We ran PBE on HfTiO4 (P-4m2) and found that its energy of formation is -3.18 eV/atom. Measurements on HfTiO4 (orthorhombic alpha-PbO2 type, disordered, Pbcn) find a formation enthalpy of -2034 kJ/mol, or -3.513 eV/atom (powder, 298 K, oxide-melt solution calorimetry with tabulated oxide enthalpies).

When WTi (Imma) (on the lattice of WMo) is calculated with PBE, the density of states within about 0.2 eV of the Fermi level is 1.164 states/eV per atom, the mean Fermi velocity is 3.487 10⁵ m/s, the Drude plasma energy (mean over directions) is 5.380 eV and the resistivity times mean free path, ρλ (mean over directions) is 7.276 10⁻¹⁶ Ω m².

We ran HSE06 on ordered Sn₀.₅Ge₀.₂₅Si₀.₂₅ (P-4m2) (at p = 3 GPa) and found that its calculated band gap is 0.75 eV.

When Hf3Nb5N8 (Fmm2) (-3% biaxial strain in the (001) plane) is calculated with PBE (remark: doubtful: the average over energy may be far from the value at the Fermi level itself, and can even change the other way), the density of states within about 0.4 eV of the Fermi level is 0.324 states/eV per atom.

When MoSSe (P-6m2) (ε_biax = +1.2% in the (0001) plane) is calculated with GFN1-xTB (tight binding) (remark: doubtful: it relaxed to a cell whose proportions differ from the given one's by over 8%), the hole mass (harmonic mean over directions) is 1.420 m_e, the energy relative to the unstrained cell is 2.852 meV/atom and the mean in-plane stress, positive in tension is 1.965 GPa.

When rock-salt EuS (Fm-3m) (+1.6% uniaxial strain along [111], other dimensions held) is calculated with TPSS (remark: doubtful), the density of states within about 0.2 eV of the Fermi level is 0.814 states/eV per atom and the spin polarisation near the Fermi level is 83.77 %.

We ran LDA on PbSnSSe (R3m) and found that its bulk modulus is 61 GPa.

When ordered Ga₀.₇₅Al₀.₂₅As (Amm2) (ε = -4.5% along [001], all other strain components zero) is calculated with PBE, the mean electron mass is 0.05 m_e.

When AlIn₅P₆ (Pm) (ε_biax = -1% in the (001) plane) is calculated with PBE, the hole mass (harmonic mean over directions) is 0.163 m_e, the energy relative to the unstrained cell is 2.243 meV/atom and the mean in-plane stress, positive in tension is -1.412 GPa.

When AgLi2CuS2 (P-6m2) (at 8 GPa) is calculated with PBEsol, the volume is 13.7 Å³/atom.

When Ta (Fm-3m) is calculated with PET-OMAD-S (machine-learned potential), the volume is 18.2 Å³/atom. Experiment gives Ta (P-421m) a volume of 18.34 Å³/atom (diffraction).

When ordered In₀.₅Ga₀.₅N (P-4m2) (uniaxially strained by +4.5% along [001]) is calculated with PBEsol, the lowest optical phonon at the zone centre (negative if imaginary) is 138.8 cm⁻¹.

When SnFe₂V (I4/mmm) is calculated with PBE, the density of states within about 0.4 eV of the Fermi level is 0.759 states/eV per atom and the largest spin moment on one atom is 1.455 μB.

We ran r2SCAN on NbPb₂ScO₆ (Pmm2) (uniaxially strained by +0.5% along [010]) and found that its volume is 13.9 Å³/atom.

When rhombohedral Sb (uniaxially strained by -2.25% along [1-100]) is calculated with WC, the lowest optical phonon at the zone centre (negative if imaginary) is 82.38 cm⁻¹.

We ran PBEsol on Zr₂Au₂Cs₂PN₃ (Fmm2) and found that its mean electron mass is 0.29 m_e.

We ran PBEsol on ordered Si₀.₅Ge₀.₅ (P-3m1) (ε_biax = +2.4% in the (0001) plane) and found that its strain normal to the (0001) plane is -0.780 %.

When MoVTaSi₆ (P2) (ε_biax = +1.2% in the (001) plane) is calculated with PET-OMat-S (machine-learned potential), the volume is 14.0 Å³/atom.

When GeSi₂ (Cm) (uniaxially strained by +0.8% along [010]) is calculated with PBE, the lattice constant a is 10.91 Å, the lattice constant b is 3.960 Å, the lattice constant c is 12.98 Å, the density is 3.050 g/cm³, the mean distance to the nearest neighbour is 2.381 Å and the shortest distance from Ge to its first shell of neighbours is 2.417 Å.

We ran rev-vdW-DF2 on PbTiS3 (R3m) (+1% uniaxial strain along [11-20]) and found that its lattice constant c is 29.58 Å, its density is 5.261 g/cm³, its mean distance to the nearest neighbour is 2.533 Å, its shortest distance from Pb to its first shell of neighbours is 2.635 Å, its longest distance from Pb to its first shell of neighbours is 2.638 Å and its mean transverse strain is -0.260 %. Experiment gives unstrained PbTiS3 (tetragonal) a density of 5.74 g/cm³ (calculated from X-ray cell).

When SnBi2Sb2Te7 (P3m1) is calculated with optB88-vdW, the calculated smallest direct gap is 0.186 eV.

When NiFeP (Pm) (+2% biaxial (010) strain at constant perpendicular cell length) is calculated with PBEsol (remark: doubtful), the density of states within about 0.2 eV of the Fermi level is 0.492 states/eV per atom and the spin polarisation near the Fermi level is -56.43 %.

We ran PBEsol on GaIn₂ScO₆ (R3) (uniaxially strained by -2% along [1-100]) and found that its energy relative to the unstrained cell is 3.151 meV/atom and its uniaxial stress, positive in tension is -4.195 GPa.

When FeAs2 (Pnnm) is calculated with SevenNet-0 (machine-learned potential), the volume is 15.3 Å³/atom. Experiment gives it a volume of 15.24 Å³/atom (diffraction).

When Sn₄Au₃InCu₄ (P4mm) is calculated with PBEsol, the density of states within about 0.4 eV of the Fermi level is 0.332 states/eV per atom.

We ran PW91 on ordered CdS₀.₂₅Se₀.₂₅Te₀.₅ (Pm) (remark: doubtful: the gap is so narrow that the bands may be crossed or inverted) and found that its calculated band gap is 0.06 eV.

When Al₃Cu (R-3m) (ε_biax = +1% in the (11-20) plane) is calculated with EAM (force field), the energy relative to the unstrained cell is 1.899 meV/atom and the mean in-plane stress, positive in tension is 2.105 GPa.

When Co₃Fe₅ (Im-3m) (ε_biax = -0.8% in the (001) plane) is calculated with PBEsol, the density of states within about 0.2 eV of the Fermi level is 0.503 states/eV per atom, the spin polarisation near the Fermi level is -35.47 %, the largest spin moment on one atom is 2.643 μB, the energy relative to the unstrained cell is 1.458 meV/atom and the mean in-plane stress, positive in tension is -2.488 GPa.

We ran PBEsol on ordered Ti₀.₅Hf₀.₅Fe₂ (F-43m) (remark: doubtful) and found that its energy of formation is -0.35 eV/atom.

We ran PET-MAD-S 1.6+D3(BJ) (machine-learned potential) on MgZnAsF (P-6m2) and found that its energy of formation is -1.42 eV/atom.

When SnTiCa₂O₆ (P4/mmm) (at p = 3 GPa) is calculated with PET-OMat-S (machine-learned potential), the volume is 12.4 Å³/atom.

We ran PET-MAD-S 1.6 (machine-learned potential) on GaAl2BAs4 (Cm) (at 1 GPa) and found that its volume is 20.5 Å³/atom.